Calculated properties

With LDA, we obtain for CsH2PO4 in P21/m (+3.38% shear strain between [001] and [010]) a mean electron effective mass of 0.46 m_e.
Calculations on Hf2Nb3N5 in P-6m2, #187 with PET-OMat-S (machine-learned potential) yield a bulk modulus of 283 GPa.
With PBE, we obtain for Pb2ZrSiO6 in P4mm, #99 a calculated smallest direct gap of 2.085 eV.
With PBEsol, we obtain for Pb2HfSnO6 in P4mm, #99 (+1% biaxial strain in the (001) plane, other dimensions held) an energy relative to the unstrained cell of 2.568 meV/atom and a mean in-plane stress, positive in tension of 3.301 GPa.
With Stillinger-Weber (force field), we obtain for ZnS in P63mc (+3% biaxial strain in the (0001) plane) a volume of 20.3 Å³/atom. Measurements on unstrained ZnS (8-layer polytype, P63mc) find a volume of 19.71 Å³/atom (diffraction).
With PBE+U, we obtain for NaFeHfO4 in Pmc21, #26 a largest spin moment on one atom of 4.310 μB.
With PBE, we obtain for TaSbO5 in Pm, #6 (remark: doubtful) a volume of 14.5 Å³/atom.
Calculations on IrSi2 in Fm-3m, #225 (+1.2% uniaxial strain along [001]) with PET-OMAD-S (machine-learned potential) (remark: without LO-TO splitting) yield a highest zone-center phonon frequency of 309 cm-1.
With PET-OMat-S (machine-learned potential), we obtain for Pd3Pt5 in I4/mmm, #139 (remark: without LO-TO splitting) a highest zone-center phonon frequency of 213 cm-1.
With MACE-MPA-0 (machine-learned potential), we obtain for NiCuAl2 in P4/mmm, #123 (-1.5% biaxial strain in the (110) plane) a volume of 12.3 Å³/atom.
Calculations on Mn2AuGe in P4/mmm with PBE yield a density of states within about 0.4 eV of the Fermi level of 0.766 states/eV per atom and a largest spin moment on one atom of 3.553 μB.
Calculations on 2H-WSSe (-1% biaxial strain in the (0001) plane) with LDA yield a calculated band gap of 0.89 eV. In the lab, WSSe (P3m1) shows an optical gap of 1.9 eV (film, 1 layer, 0 K, photoluminescence).
Calculations on CaIn in Pm-3m, #221 with PET-OMat-S (machine-learned potential) yield a volume of 28.9 Å³/atom.
With PBE, we obtain for AgFeGa4Se8 in C2 (+2.25% shear strain between [010] and [100]) a density of states within about 0.4 eV of the Fermi level of 0.360 states/eV per atom, a spin polarisation near the Fermi level of -4.86 %, a largest spin moment on one atom of 3.222 μB, an energy relative to the unstrained cell of 0.837 meV/atom and a shear stress of 0.485 GPa.
Calculations on SnSi3O8 in C2/m (-2% biaxial strain in the (010) plane) with HSE06@PBE yield a calculated smallest direct gap of 5.732 eV.
Calculations on ilmenite-type LiTaO3 in R-3, #148 with PBE yield a volume of 11.6 Å³/atom. Measurements on LiTaO3 (R3c) find a volume of 10.57 Å³/atom (293 K, diffraction).
With r2SCAN+SOC, we obtain for Hg5Sn in R32, #155 a density of states within about 0.2 eV of the Fermi level of 0.340 states/eV per atom.
With RPBE, we obtain for BaSrZrPbO6 in Pmmm, #47 (remark: doubtful: it includes the strain energy of another functional's geometry) a formation energy of -2.28 eV/atom.
Calculations on HgZnSeTe in R3m, #160 (-1% biaxial strain in the (10-10) plane) with Stillinger-Weber (force field) yield a lowest optical phonon at the zone centre (negative if imaginary) of 57.23 cm⁻¹.
Calculations on ordered Hf0.5Zr0.5C in P4/mmm, #123 with PBE yield a volume of 12.8 Å³/atom.
Calculations on Ti2TaNi2PdGe3 in Amm2, #38 (+0.75% biaxial strain in the (001) plane) with PBEsol (remark: doubtful: the average over energy may be far from the value at the Fermi level itself, and can even change the other way) yield a density of states within about 0.2 eV of the Fermi level of 0.533 states/eV per atom.
Calculations on alpha-MnSO4 (+1.5% biaxial strain in the (100) plane, other dimensions held) with PBE yield a mean distance to the nearest neighbour of 1.591 Å, a shortest distance from S to its first shell of neighbours of 1.476 Å and a longest distance from S to its first shell of neighbours of 1.513 Å.
With optB88-vdW, we obtain for Ge2BiSb3Te8 in R3m, #160 (+0.75% biaxial strain in the (0001) plane) an energy relative to the unstrained cell of 0.749 meV/atom and a mean in-plane stress, positive in tension of 0.478 GPa.
Calculations on Ti3Fe2Si3 in P63/mcm, #193 with PBE yield a lattice constant a of 7.144 Å and a lattice constant c of 4.842 Å.
With r2SCAN, we obtain for CSi3O8 in C2/m a lowest optical phonon at the zone centre (negative if imaginary) of -460.4 cm⁻¹, a mean electronic relative permittivity of 3.945 and a long-wavelength refractive index (mean over directions) of 1.986.
With PBE, we obtain for Hf4Zr2NbN7 in C2/m (+3% uniaxial strain along [001]) a density of states within about 0.4 eV of the Fermi level of 0.337 states/eV per atom, an energy relative to the unstrained cell of 9.433 meV/atom and a uniaxial stress, positive in tension of 8.870 GPa.
With PBE, we obtain for Ru5Rh in P-3m1 (+2.4% biaxial strain in the (0001) plane) a density of states within about 0.4 eV of the Fermi level of 0.980 states/eV per atom, an energy relative to the unstrained cell of 27.41 meV/atom and a mean in-plane stress, positive in tension of 12.84 GPa.
Calculations on ordered Hg0.2Cd0.8Te in I-4, #82 (on the lattice of HgZn4Te5) with vdW-DF-cx yield a hole mass (harmonic mean over directions) of 0.137 m_e.
With r2SCAN, we obtain for CO2 in P6222 a calculated band gap of 7.06 eV.
With PBEsol, we obtain for SnSiO4 in P2 a formation energy of -2.11 eV/atom.
Calculations on TaMo3S8 in Pmm2, #25 with LDA yield a density of states within about 0.4 eV of the Fermi level of 0.227 states/eV per atom.
With PET-OMat-S (machine-learned potential), we obtain for spinel CdIn2Se4 in Fd-3m, #227 (+0.8% uniaxial strain along [111]) a volume of 27.8 Å³/atom.